Simulation summary

According to r2SCAN+rVV10, the (11-20) surface of MgZnTe2 [P3m1] (11.2 Å film) has an electron affinity of 3.27 eV.
At the r2SCAN level, neutral interstitial fluorine in Ge [P4₃2₁2] (24-atom supercell, referenced to the pure elements) (remark: doubtful: it includes the strain energy of another functional's geometry) shows a formation energy of -2.11 eV.
According to PBE, a sheet of Pt4S4TeSe3 (remark: doubtful) has an electron affinity of 4.89 eV.
At the PBEsol level, SnSi₂ (101) [I4₁/amd] (8.0 Å layer with hydrogen surface passivation) shows an electron affinity of 3.74 eV.
According to r2SCAN+rVV10, a sheet of BiSbSe2Te [R3m] (1 layer) has a theoretical VBM–CBM gap of 1.13 eV. As measured, bulk BiSbSe2Te (phase not stated) has a band gap of 0.3 eV (single crystal, approximate, bulk gap of topological insulator).
According to r2SCAN+rVV10, a nanosheet of PtSnSSe₃ [Pm] (4L) has an electron effective mass of 0.87 m0.
At the PBEsol level, NiPtGeSi [Pmc2₁] shows an E_form of -0.55 eV atom⁻¹.
According to PBE, NiCoV₂Si₂ [P4̄m2] has a V/N of 13.5 Å3/atom.
At the r2SCAN+D4 level, In₂TeSe [R3m] shows an E_form of -0.54 eV atom⁻¹.
At the HSE06@PBE level, a nanosheet of W₂SSe₂Te [Cm] (2L) (remark: doubtful) shows an ionization potential of 4.23 eV.
According to PBEsol, TaVO₄ [Cmmm] has a net magnetization of 0.33 Bohr magnetons per atom.
At the PBEsol level, the (001) surface of AuIn4 [Ccce] (12.8 Å film) shows a DOS near E_F (about ±0.2 eV) of 0.456 states/eV per atom.
At the PBEsol level, NiFeMn (100) [I4mm] (t_film = 3.6 Å) shows a DOS near E_F (about ±0.2 eV) of 1.230 states/eV per atom, a spin polarization around the Fermi energy of -30.34 % and a maximum local spin moment of 3.390 μ_B.
According to LDA, rock-salt CsBr (001) (t_film = 7.2 Å) has a surface energy per unit area of 0.15 J/m².
At the PBE level, Pt₂LaSi₂ [P4/nmm] shows an a-axis length of 4.321 Å and a cell length c of 9.891 Å. Experiment gives it a = 4.291, c = 9.836 Å (polycrystal, 295 K, powder X-ray diffraction).
According to PBE, the (110) surface of WMoSi4 [Cmme] (7.9 Å film) has a surface energy per unit area of 2.43 J/m².